DFT results

With r²SCAN, we obtain for C1 S2 Sc4 Se1 (P-1, triclinic) an energy of formation of -1.82 eV per atom. With GGA-PBEsol, we obtain for Al3 Hf1 Pd4 (R-3m, rhombohedral) an energy of formation of -0.83 eV per atom. With SOGGA11, we obtain for In6PAs5 (C222) an energy of formation of -0.17 eV per atom. With PET-OMAD-S (machine-learned potential), we obtain for Ca1 N2 Zr1 (R-3m, rhombohedral) an energy of formation of -1.70 eV per atom. Calculations on ordered Ta0.5Nb0.5P (Pc, monoclinic) with GGA-PBEsol yield an energy of formation of -1.06 eV per atom. With optB88-vdW, we obtain for RhCo2Ni2Al5 (P4/mmm) an energy of formation of -0.72 eV per atom. With HSE, we obtain for Y3Ni4Ge4 (Immm) an energy of formation of -0.79 eV per atom. With LDA, we obtain for ScTi2N3 (P-3m1) (remark: doubtful: it includes the strain energy of another functional's geometry) an energy of formation of -2.48 eV per atom. Calculations on Ir1 Ni2 Pt1 Ti2 Tl2 (P-4m2, tetragonal) with HSE yield an energy of formation of -0.29 eV per atom. With LDA, we obtain for Ge1 Se4 Sr1 Zn1 (Ama2, orthorhombic) (remark: doubtful: it includes the strain energy of another functional's geometry) an energy of formation of -0.89 eV per atom. With LDA, we obtain for In1 Mn2 N1 Ru1 (P4/mmm, tetragonal) an energy of formation of -0.20 eV per atom. Calculations on Co1 Ge1 Y1 (P6_3/mmc, hexagonal) with LDA yield an energy of formation of -0.67 eV per atom. Calculations on Ce1 In2 Pt1 (Cmcm, orthorhombic) with MS0 (remark: doubtful: it includes the strain energy of another functional's geometry) yield an energy of formation of -0.81 eV per atom. With r²SCAN, we obtain for La1 Mg2 P3 Zn1 (P6_3/mmc, hexagonal) an energy of formation of -1.00 eV per atom. With LDA, we obtain for Cl1 F1 Na1 (I4/mmm, tetragonal) (remark: doubtful: it includes the strain energy of another functional's geometry) an energy of formation of -1.97 eV per atom. Calculations on As3 Ga5 In1 Sb3 (Pmm2, orthorhombic) with HSE (remark: doubtful: it includes the strain energy of another functional's geometry) yield an energy of formation of -0.31 eV per atom. Calculations on PbGe2Br6 (C2/m) with SevenNet-l3i5 (machine-learned potential) yield an energy of formation of -0.75 eV per atom. With GGA-PBEsol, we obtain for Be2SnGePAs3 (P1) an energy of formation of -0.17 eV per atom. Calculations on PuIn2 (P6/mmm) with SevenNet-l3i5 (machine-learned potential) (remark: not the ground state) yield an energy of formation of -0.20 eV per atom. Calculations on Cr1 Pt6 V1 (P-6m2, hexagonal) with HSE yield an energy of formation of -0.42 eV per atom. With AM05, we obtain for Cu1 In1 Ni8 Sn2 (P3m1, trigonal) (remark: doubtful: it includes the strain energy of another functional's geometry) an energy of formation of -0.12 eV per atom. Calculations on sodium tantalum oxide (Cmcm, orthorhombic) with MACE-MPA-0+D3(BJ) (machine-learned potential) yield an energy of formation of -2.86 eV per atom. As measured, NaTaO3 (orthorhombic perovskite, Pnma) has a formation enthalpy of -1378 kJ/mol (powder, 298 K, oxide melt solution calorimetry with thermochemical cycle). With vdW-DF3-opt2, we obtain for Al1 C1 N1 Nb1 (P-6m2, hexagonal) an energy of formation of -0.71 eV per atom. Calculations on Fe1 Ir1 Mg1 Sn1 (F-43m, cubic) with MACE-MPA-0 (machine-learned potential) yield an energy of formation of -0.09 eV per atom. Calculations on O9 Pb3 Sn2 Ta1 (P-3m1, trigonal) with MACE-MPA-0 (machine-learned potential) yield an energy of formation of -1.78 eV per atom. With GGA-PBEsol, we obtain for Br1 I2 Na3 (Imm2, orthorhombic) an energy of formation of -1.41 eV per atom. Calculations on Mo2 S4 Te2 Zr1 (P-3m1, trigonal) with LDA (remark: doubtful: it includes the strain energy of another functional's geometry) yield an energy of formation of -0.89 eV per atom. Calculations on Bi1 Fe2 La1 O6 (R-3, rhombohedral) with LDA (remark: not the ground state; doubtful: it includes the strain energy of another functional's geometry) yield an energy of formation of -1.80 eV per atom. Calculations on Mg4La2PtZn (Amm2) with AM05 yield an energy of formation of -0.40 eV per atom. Calculations on CrCo2Ir2ZnGa2 (P4mm) with GGA-PBEsol yield an energy of formation of -0.22 eV per atom. With MS2, we obtain for Au2 In1 Zr3 (P4/mmm, tetragonal) an energy of formation of -0.52 eV per atom. Calculations on Li1 Mo1 Zr2 (P4/mmm, tetragonal) with RPA@r2SCAN yield an energy of formation of 0.15 eV per atom.